Task: estimate the DFT (PBE) result for antifluorite sodium sulphide in Fm-3m, No. 225 (+1.6% (001) biaxial strain, out-of-plane dimension fixed).
Answer: strain energy per atom 2.170 meV atom⁻¹ and half-trace of the in-plane stress tensor (compression negative) 1.047 GPa

Task: estimate the DFT (PBE) result for monoclinic Rb2SrPbBr6 in P21/c, No. 14 ([100] axis strained uniaxially by -2.4%).
Answer: longest Rb bond length in the first coordination shell 4.157 Å and average Poisson strain 0.596 %

Task: estimate the revPBE result for a sheet of W2Mo2S5Se3.
Answer: computed lowest direct bandgap 1.657 eV

Task: estimate the r2SCAN meta-GGA result for trigonal Hf2ZrCN2 in P-3m1, No. 164 ([0001] axis strained uniaxially by +3%).
Answer: density of states within about 0.2 eV of the Fermi energy 0.260 states/eV per atom, strain energy per atom 13.32 meV atom⁻¹ and uniaxial stress (tension positive) 11.81 GPa

Task: estimate the DFT (PBEsol) result for orthorhombic InGa6Sb7 in Imm2, No. 44 ([010] axis strained uniaxially by +1.5%).
Answer: cell length a 4.365 Å, unit-cell parameter b 31.02 Å, unit-cell edge length c 6.120 Å, crystal density 5.553 g/cm3, ⟨dNN⟩ 2.666 Å and distance from antimony to the closest atom in its first coordination shell 2.652 Å

Task: estimate the PET-MAD-S 1.6+D3(BJ) (machine-learned potential) result for rhombohedral Hf8O13 in R-3, No. 148 (biaxially strained by +0.8% in the (10-10) plane).
Answer: atomic volume 14.1 Å³ per atom

Q: What does DFT (PBE) give for cubic RbBi2 in Fd-3m, No. 227 (biaxially strained by -1% in the (001) plane) (remark: doubtful: the k-mesh, or the interpolation on it, may be too coarse)?
A: The density of states within about 0.2 eV of the Fermi energy is 0.660 states/eV per atom.

Q: What does PET-OMat-S (machine-learned potential) give for tetragonal BaSr2Ti3O9 in P4/mmm, No. 123 (+3% uniaxial deformation along [110], cell otherwise fixed)?
A: The strain energy per atom is 10.26 meV atom⁻¹ and the uniaxial stress (tension positive) is 8.512 GPa.

Task: estimate the DFT-LDA result for GaAl2P3 in P3m1 (on the lattice of InAl2P3).
Answer: minimum optical phonon frequency ω_min at the Γ point (imaginary modes negative) 86.39 cm-1 and relative permittivity εr (electronic contribution, averaged over directions) 9.421

Task: estimate the DFT (PBEsol) result for monoclinic Co3Ni3Sn4S4 in Cm, No. 8 (biaxially strained by +0.8% in the (001) plane).
Answer: cell length a 9.290 Å, unit-cell parameter b 5.366 Å, unit-cell edge length c 9.229 Å, crystal density 7.344 g/cm3, ⟨dNN⟩ 2.289 Å and distance from nickel to the closest atom in its first coordination shell 2.149 Å

Q: What does DFT (PBEsol) give for cubic SrSn3 in Pm-3m, No. 221 (remark: doubtful)?
A: The density of states within about 0.2 eV of the Fermi energy is 0.346 states/eV per atom and the mean Fermi speed is 5.141 10⁵ m/s.

Task: estimate the DFT (PBEsol) result for rhombohedral scandium aluminate in R3c, No. 161 (biaxially strained by +1.5% in the (0001) plane).
Answer: atomic volume 9.9 Å³ per atom
Measurements on unstrained ScAlO3 (Pnma) find a volume of 9.30 Å³/atom (293 K, diffraction).

Q: What does r2SCAN+SOC give for trigonal Si2GeC in P3m1, No. 156?
A: The atomic volume is 15.2 Å³ per atom.

Q: What does DFT (PBEsol) give for a sheet of ZrPtS2Se2 (+3% uniaxial strain along the shortest lattice vector) (remark: doubtful)?
A: The ionization energy is 5.84 eV.

Task: estimate the DFT (PBEsol) result for rhombohedral Ta3Se8 in R-3, No. 148.
Answer: atomic volume 23.3 Å³ per atom

Q: What does WC give for delta-vanadium mononitride?
A: The density of states within about 0.2 eV of the Fermi energy is 0.875 states/eV per atom, the Hill-averaged shear modulus GH is 170.7 GPa, the isotropic Young's modulus in the Voigt–Reuss–Hill (VRH) scheme is 438.6 GPa, the C11 is 671.2 GPa, the C12 is 172.8 GPa and the C44 is 132.0 GPa.
In the lab, VN (Fm-3m) shows a shear modulus of 142 GPa (NaCl type) and a Young's modulus of 357 GPa (NaCl type). In the lab, VN (Fm-3m) shows a C12 of 135 GPa (film, line-focus acoustic microscopy) and a C44 of 133 GPa (film, line-focus acoustic microscopy). In the lab, VN (cubic, Fm-3m) shows a C11 of 530 GPa (epitaxial single-crystal film on MgO(001), 1.2 um thick, SAW velocity directional variation).

Task: estimate the DFT (PBE) result for monoclinic Hf2ZrSiS8 in Cm, No. 8.
Answer: CBM effective mass 0.56 mₑ

Q: What does r2SCAN+rVV10 give for tetragonal Sn2InTaO6 in P4/mmm, No. 123?
A: The CBM effective mass is 0.26 mₑ.

Task: estimate the MACE-MPA-0 (machine-learned potential) result for anti-Ruddlesden–Popper Ca4As2O.
Answer: E_form -1.76 eV/atom

Q: What does DFT (PBE) give for TiW in Cmmm (+2.4% uniaxial strain along [001]) (remark: without LO-TO splitting)?
A: The maximum zone-center phonon frequency (no LO-TO splitting) is 224 cm-1.

Task: estimate the DFT (PBEsol) result for cubic rubidium hexaiodoplatinate in Fm-3m, No. 225.
Answer: atomic volume 38.4 Å³ per atom
Measurements on it find a volume of 39.20 Å³/atom (diffraction).

Q: What does DFT-LDA give for cubic AgCu2Sn in F-43m, No. 216?
A: The E_form is 0.12 eV/atom.

Q: What does GW (G0W0@PBE) give for hexagonal TiGeC2 in P63mc, No. 186 (biaxially strained by -0.8% in the (0001) plane)?
A: The computed lowest direct bandgap is 1.674 eV.

Q: What does DFT (PBEsol) give for Ca2MnFeSi2 in P-4m2 (+6.75% shear strain between [001] and [100])?
A: The density of states within about 0.2 eV of the Fermi energy is 0.658 states/eV per atom, the spin polarisation of the electronic states near the Fermi level is -12.51 %, the maximum local spin moment is 2.054 Bohr magnetons, the strain energy per atom is 11.57 meV atom⁻¹ and the shear stress component is 2.815 GPa.